With GGA-PBEsol, we obtain for Cu<sub>3</sub>Sn<sub>2</sub>S<sub>2</sub> (R-3m) a bulk modulus B<sub>0</sub> of 64 GPa. Calculations on Ta2NbWRu2 (Cmmm) with GGA-PBEsol yield a bulk modulus B<sub>0</sub> of 267 GPa. With MACE-MPA-0 (machine-learned potential), we obtain for Sr<sub>3</sub>CaPt<sub>4</sub>Ga<sub>2</sub> (C2) a bulk modulus B<sub>0</sub> of 64 GPa. With PET-OMat-S (machine-learned potential), we obtain for Ti<sub>4</sub>NiPd (Cmmm) a bulk modulus B<sub>0</sub> of 137 GPa. With PET-MAD-S 1.6 (machine-learned potential), we obtain for TeSeO<sub>6</sub> (R-3) ((1,1) superlattice) a bulk modulus B<sub>0</sub> of 132 GPa. With PET-MAD-S 1.6 (machine-learned potential), we obtain for K<sub>2</sub>MgI<sub>4</sub> (I4/mmm) a bulk modulus B<sub>0</sub> of 14 GPa. With PET-OMAD-S (machine-learned potential), we obtain for Cu3Au-type HfIr<sub>3</sub> a bulk modulus B<sub>0</sub> of 273 GPa. As measured, HfIr3 (Pm-3m) has a bulk modulus of 279 GPa (powder, high-pressure X-ray diffraction). Calculations on ordered Ba<sub>0.5</sub>Sr<sub>0.25</sub>Ca<sub>0.25</sub> (Pmmm) with GGA-PBEsol yield a bulk modulus B<sub>0</sub> of 11 GPa. Calculations on ZrNbSn2Sb2 (P4mm) with HSE yield a bulk modulus B<sub>0</sub> of 108 GPa. Calculations on Al<sub>2</sub>S<sub>2</sub>Se (I4<sub>1</sub>md) with LDA yield a bulk modulus B<sub>0</sub> of 31 GPa. Calculations on VGeSb (I4mm) with PET-OMAD-S (machine-learned potential) yield a bulk modulus B<sub>0</sub> of 114 GPa. With LDA, we obtain for TiRuAl<sub>2</sub> (P-6m2) a bulk modulus B<sub>0</sub> of 155 GPa. Calculations on W<sub>4</sub>C<sub>3</sub> (Cmmm) with PET-MAD-S 1.6 (machine-learned potential) yield a bulk modulus B<sub>0</sub> of 354 GPa. With PET-OMat-S (machine-learned potential), we obtain for MgHg<sub>2</sub>ZnTe<sub>3</sub>S (Cm) a bulk modulus B<sub>0</sub> of 39 GPa. Calculations on ZnHfSb (P4/nmm) with HSE yield a bulk modulus B<sub>0</sub> of 86 GPa. Calculations on InGa<sub>3</sub>P<sub>2</sub>Sb<sub>2</sub> (R3m) with PET-OMAD-S (machine-learned potential) yield a bulk modulus B<sub>0</sub> of 56 GPa. With PET-OMAD-S (machine-learned potential), we obtain for InGa<sub>2</sub>P<sub>3</sub> (Imm2) a bulk modulus B<sub>0</sub> of 73 GPa. With GGA-PBEsol, we obtain for BaSrSn<sub>2</sub>S<sub>4</sub> (P2/m) a bulk modulus B<sub>0</sub> of 55 GPa. With SevenNet-0 (machine-learned potential), we obtain for CdAgCl<sub>3</sub> (P-31m) a bulk modulus B<sub>0</sub> of 15 GPa. Calculations on Li<sub>2</sub>GaBS<sub>4</sub> (I-4) with MACE-MPA-0+D3(BJ) (machine-learned potential) yield a bulk modulus B<sub>0</sub> of 64 GPa. Calculations on Na<sub>2</sub>Ga<sub>2</sub>TeSe<sub>3</sub> (C2) with GGA-PBEsol yield a bulk modulus B<sub>0</sub> of 27 GPa. With PET-OMAD-S (machine-learned potential), we obtain for InGa<sub>2</sub>Sb<sub>3</sub> (Imm2) a bulk modulus B<sub>0</sub> of 45 GPa. Calculations on Ba<sub>2</sub>MgSe<sub>2</sub>Cl<sub>2</sub> (I4/mmm) with GGA-PBEsol yield a bulk modulus B<sub>0</sub> of 37 GPa. With PET-MAD-S 1.6 (machine-learned potential), we obtain for NbTaW<sub>2</sub>Mo<sub>4</sub> (P4/mmm) a bulk modulus B<sub>0</sub> of 188 GPa. Calculations on LiZrRuSb (F-43m) with GGA-PBEsol yield a bulk modulus B<sub>0</sub> of 147 GPa. Calculations on CuNbVO<sub>6</sub> (P1) with GGA-PBEsol yield a bulk modulus B<sub>0</sub> of 30 GPa. With GGA-PBEsol, we obtain for ordered AlP<sub>0.6</sub>As<sub>0.4</sub> (Imm2) a bulk modulus B<sub>0</sub> of 81 GPa. Calculations on Ca<sub>2</sub>MgCd<sub>3</sub>Sb<sub>4</sub> (Cm) with PET-OMAD-S (machine-learned potential) yield a bulk modulus B<sub>0</sub> of 43 GPa. With MACE-MPA-0 (machine-learned potential), we obtain for MnFe<sub>2</sub>Co (R-3m) a bulk modulus B<sub>0</sub> of 136 GPa. With GGA-PBEsol, we obtain for AgPbSb (F-43m) a bulk modulus B<sub>0</sub> of 64 GPa. With GGA-PBEsol, we obtain for ZnCo<sub>2</sub>In (P4/mmm) a bulk modulus B<sub>0</sub> of 168 GPa. With GGA-PBEsol, we obtain for SrH<sub>4</sub>O<sub>2</sub>BrCl (Cm) a bulk modulus B<sub>0</sub> of 13 GPa.